{"formula": "alpha-titanium", "xc": "PBEsol", "volume per atom [Å3/atom]": 17, "observed": "volume 17.66 Å³/atom (diffraction)"}